Simulation summary

Within DFT (PBEsol), the indium aluminum oxide In₃AlO₆ (space group P6̄m2, No. 187) is found to have a mean atomic volume of 12.2 Å³/atom.
Experimentally, AlAgO2 (Pna21) has a volume of 12.73 Å³/atom (diffraction). orthorhombic AlAgO₂ was studied in MACE-MPA-0 (machine-learned potential), where its mean atomic volume equals 13.3 Å³/atom.
RbCs₂Br₃F₆ (space group C2/m, No. 12) was studied in hybrid DFT (HSE06), where its mean atomic volume equals 30.8 Å³/atom.
Al₅N₄Sb (space group R3m, No. 160) was studied in DFT-LDA, where its mean atomic volume equals 13.0 Å³/atom.
Nb₄Ta₂TiZrGe₄ (space group I4mm, No. 107) was studied in hybrid DFT (HSE06), where its mean atomic volume equals 17.3 Å³/atom.
Within hybrid DFT (HSE06), intermetallic Mn₃FeAl₄ (space group P4/mmm, No. 123) (remark: doubtful: it relaxed to a cell whose proportions differ from the given one's by over 8%) is found to have a mean atomic volume of 14.9 Å³/atom.
Within WC, the zirconium silver silicide Zr₂AgSi (space group P4/mmm, No. 123) is found to have a mean atomic volume of 18.0 Å³/atom.
Experimentally, CdS (F-43m) at ambient pressure has a volume of 24.81 Å³/atom (diffraction). the cadmium sulfide CdS (space group P6₃mc, No. 186) (3 GPa) was studied in Stillinger-Weber (force field), where its mean atomic volume equals 23.7 Å³/atom.
Experimentally, GeI2 (P-6m2) has a volume of 32.94 Å³/atom (diffraction). GeI2 (space group R-3m) was studied in vdW-DF3-opt2, where its mean atomic volume equals 35.6 Å³/atom.
Within BEEF-vdW, AgYSSe (space group Cmm2, No. 35) is found to have a mean atomic volume of 23.8 Å³/atom.
Within PBEsol+D3(BJ)+U, LaBi2O4Cl (space group P4/mmm) is found to have a mean atomic volume of 16.8 Å³/atom.
Within hybrid DFT (HSE06), intermetallic RhIn₂ (space group I4/mcm, No. 140) is found to have a mean atomic volume of 20.1 Å³/atom.